Computed values

## BSb (F-43m), on the r2SCAN structure
HSE06 results
calculated Eg (direct): 3.47 eV

## 3R-silver gallium oxide
revPBE+D3 results
calculated Eg (direct): 1.78 eV
experiment: AgGaO2 (β, cristobalite structure, Pna21): band gap 2.18 eV

## strontium hexaboride (Pm-3m, No. 221)
r²SCAN0 results
calculated Eg (direct): 1.13 eV
experiment: band gap 1.0 eV (cubic hexaboride (CaB6 type), 20 K, ARPES)

## tremolite (Ca2Mg5Si8O22(OH)2)
LDA results
calculated Eg (direct): 5.07 eV

## cubic scandia, on the r2SCAN structure
HSE06 results
calculated Eg (direct): 5.69 eV
experiment: band gap 6.3 eV (bixbyite)

## half-Heusler ZrCoSb (F-43m, No. 216)
OFR2 results
calculated Eg (direct): 1.88 eV

## CdSiP2 (I-42d), on the r2SCAN structure
PBE0 results
calculated Eg (direct): 2.66 eV
experiment: smallest direct gap 2.71 eV (300 K, reflectance spectra)

## SrBi2O6 (P-31m, No. 162), on the r2SCAN structure
r²SCANh results
calculated Eg (direct): 2.74 eV

## Rb5Li6B11O22 (C2)
r²SCAN+rVV10 results
calculated Eg (direct): 5.08 eV

## potassium sulphide (Fm-3m, No. 225)
PBE0 results
calculated Eg (direct): 4.19 eV

## vacancy-ordered double perovskite cesium tellurium iodide
rev-vdW-DF2 results
calculated Eg (direct): 1.46 eV

## K2Sn2S5 (C2/c, No. 15), on the r2SCAN+rVV10 structure
CAM-B3LYP results
calculated Eg (direct): 5.09 eV